DFT results

rhombohedral CoPdSn6 [R-3], on the lattice of CoCuSn6 by DFT (PBEsol) => average nearest-neighbor distance 2.489 Å, mean distance between the palladium site and the 6 closest atoms 2.651 Å
rhombohedral H2TaNbO6 [R3] by MACE-MPA-0 (machine-learned potential) (remark: without LO-TO splitting) => top zone-centre optical mode 1251 cm-1
Ti2MnCdC [I4/mmm], on the lattice of Sc2MnCdC by DFT (LDA) => total magnetic moment per atom 0.00 μ_B/atom
LN-type zinc metatitanate, +2.25% shear strain between [0001] and [1-100] by B1WC => calculated band gap Eg 4.41 eV [measured: unstrained ZnTiO3 (R-3): band gap 3.1 eV]
rhombohedral InGa3B3As7 [R3m] by DFT (PBEsol) => crystal density 5.416 g cm⁻³, average nearest-neighbor distance 2.231 Å, lattice constant a 3.763 Å, unit cell dimension c 66.05 Å, mean distance between the boron site and the 4 closest atoms 2.210 Å
tetragonal W2CoNi4Cu [P4/mmm] by DFT (PBEsol) => cell volume per atom 11.7 Å^3/atom
In9GaPb2 [P4/mmm], +1% biaxial strain in the (010) plane by DFT (r2SCAN) => unit cell dimension c 12.59 Å, crystal density 7.767 g cm⁻³, average nearest-neighbor distance 3.243 Å
trigonal Mn2MoS4Se2 [P3m1] by WC => DOS within ~0.2 eV of EF 0.419 states/eV per atom, spin polarisation of the electronic states near the Fermi level 72.40 %, largest atomic spin magnetic moment 1.257 μB
monoclinic ZrSn2S4Se2 [C2/m] by rev-vdW-DF2 => cell volume per atom 24.0 Å^3/atom
hexagonal YScCO [P63mc] by ωB97X => calculated direct gap Eg,dir 6.785 eV, median energy of optical excitations 10.91 eV
tetragonal HgCoC4N4Se4 [I-4], -1.6% biaxial strain in the (001) plane by hybrid DFT (HSE06) => cell volume per atom 24.4 Å^3/atom [measured: unstrained HgCoC4N4Se4 (I-4): volume 21.00 Å³/atom (213 K, diffraction)]
cubic Pd6Cu2B [Fm-3m] by r2SCAN+rVV10 => DOS within ~0.2 eV of EF 0.515 states/eV per atom
rhombohedral Pb4SnS2Se3 [R-3m], +2% biaxial strain in the (0001) plane by DFT (LDA) => ΔE vs. the undeformed cell 5.365 meV per atom, half-trace of the in-plane stress tensor (compression negative) 1.586 GPa
1T-platinum disulphide [P-3m1], +6.75% shear strain between [11-20] and [0001] by DD-r2SCANH => calculated band gap Eg 0.99 eV [measured: unstrained PtS2 (P-3m1): band gap 0.95 eV (layer-type structure)]
FeIr4In3 [P4/mmm], -2.4% biaxial strain in the (001) plane by DFT (PBEsol) => DOS within ~0.2 eV of EF 0.573 states/eV per atom, spin polarisation of the electronic states near the Fermi level -11.12 %, largest atomic spin magnetic moment 3.054 μB, mL (most magnetic element) 0.151 μB, ΔE vs. the undeformed cell 12.18 meV per atom, half-trace of the in-plane stress tensor (compression negative) -4.735 GPa
orthorhombic silver(I) dicyanamide [Pnma], at 8 GPa by DFT (r2SCAN) => first-shell C bond distance (max.) 1.284 Å, volumetric change -20.59 %
Sc2YAlN4 [Cm] by DFT (PBEsol) => crystal density 4.771 g cm⁻³, average nearest-neighbor distance 2.144 Å, lattice constant a 10.45 Å, b 3.152 Å, unit cell dimension c 5.595 Å, β angle of the conventional unit cell 98.65 degrees
monoclinic LiSeAsS [Cm], +0.5% biaxial strain in the (100) plane by hybrid DFT (HSE06) => first-shell S bond distance (max.) 2.177 Å
orthorhombic Y3Cu3AlIn2 [Ama2] by BEEF-vdW (remark: doubtful: it includes the strain energy of another functional's geometry) => relative energy vs. the Amm2 ordering with 67% heteroatomic pairs 5.702 meV per atom
monoclinic Sn2SSe3 [Cm], Cm order with 50% unlike pairs by DFT (LDA) => calculated band gap Eg 1.34 eV
L12 CrPd3 [Pm-3m], +1.6% biaxial strain in the (001) plane by MACE-MPA-0 (machine-learned potential) => cell volume per atom 15.3 Å^3/atom
tetragonal Ba2CuO2ClBr [I4mm] by DFT (r2SCAN) => crystal density 5.461 g cm⁻³, average nearest-neighbor distance 2.564 Å, lattice constant a 4.109 Å, unit cell dimension c 17.49 Å, mean distance between the barium site and the 4 closest atoms 2.750 Å
trigonal CaMnF6 [P312] by PET-OMat-S+D3(BJ) (machine-learned potential) => θD from elastic constants 357.7 K
orthorhombic MgSnPBi [I212121] by DFT (r2SCAN) (remark: doubtful: the gap is so narrow that the bands may be inverted) => orientationally averaged effective hole mass (harmonic average) 0.085 m_0